Computed values

compound & symmetry & method & shear modulus G [GPa] & Young's modulus of elasticity [GPa] & lab value \\
\hline
Mo$_{3}$Hf$_{2}$C$_{5}$ & P6$_{3}$/mmc & r2SCAN meta-GGA & 218 & 530 & - \\
Na & P4$_{2}$/mnm & r2SCAN meta-GGA & 3 & 7 & Na (Im-3m): shear modulus 2.1 GPa (Voigt-Reuss-Hill average of measured elastic constants); Na (bcc, Im-3m): Young's modulus 6.8 GPa (298 K) \\
Al12C3N8 & R3m & r2SCAN meta-GGA & 127 & 313 & - \\
V$_{9}$Te$_{8}$ & Pm & r2SCAN meta-GGA & 30 & 75 & - \\
HgDy$_{6}$Si$_{2}$ & Immm & r²SCAN+rVV10 & 40 & 100 & - \\
Mg$_{8}$SbTe$_{6}$I & Pmn2$_{1}$ & r²SCAN+rVV10 & 12 & 31 & - \\
Al$_{2}$BaAs$_{2}$ & P2$_{1}$/c & DFT-LDA & 27 & 68 & - \\
In$_{2}$Sc$_{2}$S & R$\bar{3}$m & r²SCAN+rVV10 & 27 & 72 & - \\
ZnIrOsV & F$\bar{4}$3m & r2SCAN meta-GGA & 133 & 344 & - \\
In$_{2}$Zr$_{3}$C$_{2}$ & P$\bar{3}$m1 & r2SCAN meta-GGA & 52.4 & 137 & - \\
Rh$_{2}$Mo & Cmcm & r2SCAN meta-GGA & 146 & 376 & - \\
Sn$_{14}$In$_{4}$Fe$_{14}$Mn$_{4}$Sc$_{3}$ & Amm2 & r2SCAN meta-GGA & 62 & 154 & - \\
Rh$_{3}$Co & P6$_{3}$/mmc & r2SCAN meta-GGA & 117 & 305 & - \\
GaCsCl$_{4}$ & Pnma & r²SCAN+rVV10 & 4 & 11 & - \\
TlAg$_{6}$Pd$_{12}$ & R$\bar{3}$ & r2SCAN meta-GGA & 46 & 124 & - \\
GaFeSi & Pmmm & r²SCAN+rVV10 & 83 & 204 & - \\
SnGe2 & P-3m1 & r2SCAN meta-GGA & 38 & 94 & - \\
YbO & Fm$\bar{3}$m & r2SCAN meta-GGA & 96 & 231 & - \\
MgLi$_{6}$Te$_{4}$ & Fd$\bar{3}$m & r²SCAN+rVV10 & 14 & 35 & - \\
NiAsP & Cc & r2SCAN meta-GGA & 64 & 159 & - \\
L21 TiRu$_{2}$Ge & - & r2SCAN meta-GGA & 133 & 339 & - \\
Heusler MnCo$_{2}$Sb & Fm$\bar{3}$m & r2SCAN meta-GGA & 89 & 231 & - \\
AlGa$_{2}$Cu$_{6}$ & P$\bar{6}$2m & DFT (PBEsol) & 51 & 136 & - \\
HoAuO2 & P63/mmc & r2SCAN meta-GGA & 28 & 79 & - \\